* Zn$_{4}$YLiGe$_{4}$ (space group #99): SevenNet-0 (machine-learned potential) volume 19.0 Å³ per atom
* cubic perovskite SnPbO$_{3}$, under 5 GPa pressure: PBEsol volume 13.1 Å³ per atom; vs observed: SnPbO3 (Fd-3m) at ambient pressure: volume = 15.39 Å³/atom (diffraction)
* W$_{3}$CsCl$_{9}$ (space group #147): PET-MAD-S 1.6 (machine-learned potential) volume 26.1 Å³ per atom
* GaIn$_{2}$As$_{3}$ (space group #20): PBE volume 27.6 Å³ per atom
* Al$_{3}$ScO$_{6}$ (space group #164), under biaxial strain of -2% in the (0001) plane: PBEsol volume 9.5 Å³ per atom
* Ti$_{3}$TaSi$_{4}$ (space group #47): PBEsol volume 14.5 Å³ per atom
* Te$_{2}$P$_{2}$O$_{9}$ (space group #9): PBEsol volume 13.2 Å³ per atom; vs observed: volume = 13.21 Å³/atom (298 K, diffraction)
* GaPdV (space group #38): PBE volume 14.9 Å³ per atom
* GeC (space group #8), uniaxial strain ∥ [010]: +1.2%: PET-OMAD-S (machine-learned potential) volume 12.4 Å³ per atom
* Cu$_{3}$CoW$_{2}$Ti$_{2}$ (space group #107): MACE-MPA-0 (machine-learned potential) volume 13.9 Å³ per atom
* ordered ZnSe$_{0.5}$Te$_{0.5}$ (space group #6): Stillinger-Weber (force field) volume 25.6 Å³ per atom
* InBP$_{2}$ (space group #115): PET-OMat-S (machine-learned potential) volume 18.0 Å³ per atom